First-principles data

Within r2SCAN+rVV10, a neutral Hf-on-In antisite (HfIn) (next to 4 Hf, 2 In and 6 Ti) in Hf₂Ti₄In₃ in C2/m (27-atom cell) is found to have a N(E) within ~0.4 eV of EF of 0.941 states/eV per atom.
HfIr₂In in I4/mmm was studied in DFT-HSE06 (remark: doubtful: it includes the strain energy of another functional's geometry), where its E_f equals -0.8 eV atom⁻¹.
Within DFT-PBEsol, YTi₂Ga₂(100) surface in I4/mmm (8.0 Å film) is found to have an electron work function of 3.8 eV.
Within GW (G₀W₀@r2SCAN), Sb₂AsS₂ in C2/m is found to have a calculated widest band gap in the vicinity of the Fermi level of 0.667 eV and a calculated occupied-unoccupied gap of 0.667 eV.
Within DFT-PBEsol, Ir substituting for Ru (site 2 of 3) in La2Ru3CoGa4 in C222 (1 in 9) is found to have a substitution energy of -0.9 eV.
Within rSCAN, Fe on the Mn site (FeMn) in TiMnO₄ in I4̄m2 (1 in 5) (remark: doubtful: it includes the strain energy of another functional's geometry) is found to have a substitution energy of 2.0 eV.
Within r2SCAN+D3(BJ), ordered Zr₀.₅Ti₀.₅Se₃ in P1̄ is found to have an E_f of -1.1 eV atom⁻¹.
La₃NiCu₃(100) surface in C2/m (10.0 Å film) was studied in DFT-HSE06, where its electron work function equals 3.0 eV.
Within DFT-r2SCAN, Hg₂SiTe₄ in I4̄ is found to have a cell length a of 6.138 Å and a unit cell dimension c of 12.27 Å. As measured, it has a = 6.047, c = 12.012 Å (293 K, powder X-ray diffraction).
Within DFT-r2SCAN, NbPt₂(110) surface in I4/mmm (11.9 Å film) is found to have a mean NN distance of 2.700 Å, a film thickness t from the outermost nuclear positions of 9.483 Å and a minimum interatomic distance of 2.684 Å.
Neutral Kr in an interstitial position (Krᵢ) in ordered Ba₀.₅Ca₀.₅ in R3̄m (32-atom cell, Ca-rich) was studied in PET-OMat-S (machine-learned potential), where its formation enthalpy equals -0.3 eV.
Mn on the Fe site (MnFe) (12-fold site) in Fe₆Ga₂N in P4/mmm (1 in 24) was studied in DFT-PBEsol, where its N(E) within ~0.4 eV of EF equals 0.900 states/eV per atom, its degree of spin polarisation around EF equals -27.04 %, its total spin moment per cell equals 36.5 μ_B and its maximum spin magnetic moment on a single atom equals 2.407 μ_B.
YIn2Sc3Pd6 in Immm was studied in vdW-DF-cx (remark: doubtful: it includes the strain energy of another functional's geometry), where its E_f equals -0.8 eV atom⁻¹.
A neutral Ge vacancy defect (VGe) in Zr₄NiGe in I422 (24-atom cell, from the pure elements) was studied in PET-OMat-S (machine-learned potential), where its formation enthalpy equals 3.1 eV.
Au₂GaTe₃ in Cc was studied in DFT-PBEsol (remark: without LO-TO splitting), where its ω_max(Γ) equals 200 1/cm.
Within DFT-HSE06, Pb on the Li site (PbLi) (3-fold site) in Li₂TiTeO₆ in R3 (1 in 8) (remark: doubtful: it includes the strain energy of another functional's geometry) is found to have a substitution energy of 5.2 eV.